Calculated properties

hybrid DFT (HSE06) predicts that MgZn4SSe4 (space group I-4m2) (-1% uniaxial strain along [001]) has a volume of 23.0 Å³ per atom.

MEAM (force field) predicts that CSi3 (space group P-3m1) (+1% uniaxial strain along [11-20]) has a volume of 15.2 Å³ per atom.

PET-OMat-S (machine-learned potential) predicts that w-BN (space group P63mc) (-1.2% uniaxial strain along [1-100]) has a volume of 5.9 Å³ per atom. Measurements on unstrained BN (F-43m) find a volume of 5.91 Å³/atom (diffraction).

DFT (PBEsol) gives orthorhombic calcium metagermanate perovskite (-0.75% biaxial strain in the (100) plane) a volume of 10.3 Å³ per atom. In experiments on unstrained CaGeO3 (Pnma), the volume is 10.32 Å³/atom (diffraction).